Ti5S2 in No. 139 was studied in r2SCAN+rVV10, where its G-modulus equals 65 GPa and its Young's modulus E equals 161 GPa.
Within r2SCAN+rVV10, Be2NH3Te2 in No. 36 is found to have a decomposition energy (negative if stable) of -27 meV per atom.
Within r2SCAN, Ca20Si8O42C3 in No. 1 is found to have a net spin moment of 0.00 μB/atom.
A H(i) center in Zn4VZr in No. 186 was studied in r2SCAN, where its binding energy for single-H insertion equals -0.18 eV, its relaxation volume of one H interstitial equals 2.7 Å3, its net cell magnetic moment change ΔM for one added H atom equals -0.67 μB and its net magnetic moment reduction caused by one added H atom equals 0.67 μB.
A H(i) center in Pd2La2Ca in No. 148 was studied in r2SCAN, where its binding energy for single-H insertion equals 0.87 eV, its relaxation volume of one H interstitial equals -3.2 Å3 and its net cell magnetic moment change ΔM for one added H atom equals 0.00 μB.
Ir3BaO6 in No. 12 was studied in r2SCAN, where its bulk modulus B0 equals 106 GPa.
Within r2SCAN+rVV10, gallium arsenate in No. 20 is found to have a theoretical density of 4.12 g/cm3, a decomposition energy (negative if stable) of 39 meV per atom and a cohesive energy of 4.58 eV atom⁻¹. In experiments on GaAsO4 (hexagonal, P3121), the density is 4.2 g/cm³ (calculated from X-ray cell).
SnSr7N6 in No. 60 was studied in HSE06, where its calculated Eg^dir equals 1.99 eV and its calculated band gap with SOC equals 1.95 eV.
Within r2SCAN, In20Au4CuRh5LiNa in No. 8 is found to have a theoretical density of 9.07 g/cm3, a decomposition energy (negative if stable) of 45 meV per atom, a cohesive energy of 3.32 eV atom⁻¹ and a N(EF) of 0.41 per eV per atom.
Within r2SCAN, RuBiS in No. 14 (element: Li) is found to have a mean binding energy of lithium atoms in the host's interstices of 0.53 eV, an average Li intercalation voltage of 0.53 V, a volume increase of the Li-filled structure relative to the unfilled host of 22.0 %, a lithium atoms accommodated per host formula unit of 1 and a ΔE vs. competing phases (Li-filled host) of 299 meV per atom.
Within r2SCAN, Hf2Sc3N5 in No. 166 is found to have a net spin moment of 0.00 μB/atom.
the (100) sarcopside-type nickel phosphate surface was studied in r2SCAN+U, where its valence band maximum below the vacuum level equals 8.12 eV.
Within r2SCAN+rVV10, Zn2LaRbSb2O in No. 129 is found to have a ΔHf of -1.28 eV atom⁻¹.
MoSnO4 in No. 198 was studied in r2SCAN, where its V/N equals 16.4 Å³/atom.
Within r2SCAN+rVV10, BiCdSbO6 in P42nm is found to have a net spin moment of 0.00 μB/atom.
Zn2Ni3Ta2Cs4As7 in No. 115 was studied in r2SCAN+rVV10, where its theoretical density equals 6.13 g/cm3, its decomposition energy (negative if stable) equals 32 meV per atom, its cohesive energy equals 3.82 eV atom⁻¹ and its N(EF) equals 0.23 per eV per atom.
Within r2SCAN, Ca2Al2O5 in Ima2 is found to have a V/N of 11.3 Å³/atom.
Within PBEsol, the (10-12) surface of VRe3C2 in P63/mmc is found to have a workfunction of 4.94 eV.
GaCo15Zn7CaS32 in No. 160 was studied in r2SCAN, where its G-modulus equals 56 GPa and its Young's modulus E equals 143 GPa.
Within r2SCAN+rVV10, GaZnPS in No. 160 is found to have a V/N of 19.8 Å³/atom.
Within PBEsol, TaZrC2 in No. 166 is found to have a bulk modulus B0 of 290 GPa.
The (0001) surface of K3Pd8Hg in P3m1 was studied in r2SCAN, where its surface energy σ equals 0.63 J/m2.
manganese antimonate in No. 136 was studied in HSE06, where its calculated Eg equals 1.11 eV. In the lab, MnSb2O6 (P321) shows a band gap of 1.78 eV (nanostructure, photoacoustic spectroscopy).
Within r2SCAN, the (02-21) surface of La3YRu6Os2 in R-3m is found to have a r2SCAN E_ads(CH4, molecular) of -0.17 eV.
Within r2SCAN, SnCa2Se3 in No. 12 is found to have a V/N of 26.9 Å³/atom.
SrSi4O9 in No. 57 was studied in HSE06, where its calculated Eg^dir equals 6.61 eV and its calculated band gap with SOC equals 6.49 eV.
Within r2SCAN, Mo2Si in I4/mcm is found to have a ΔHf of -0.32 eV atom⁻¹.
AlFeN in No. 129 was studied in r2SCAN, where its V/N equals 10.0 Å³/atom.
the (010) ReLaO4F2 surface in No. 14 was studied in r2SCAN+rVV10, where its surface energy σ equals 0.53 J/m2.
Within r2SCAN, Al2CS in No. 164 is found to have a ΔHf of -0.73 eV atom⁻¹.
Within r2SCAN+U, Ti18Mn3BaO38 in No. 148 is found to have a G-modulus of 84 GPa and a Young's modulus E of 218 GPa.
W2RuSe4 in No. 2 was studied in r2SCAN+rVV10, where its V/N equals 21.2 Å³/atom.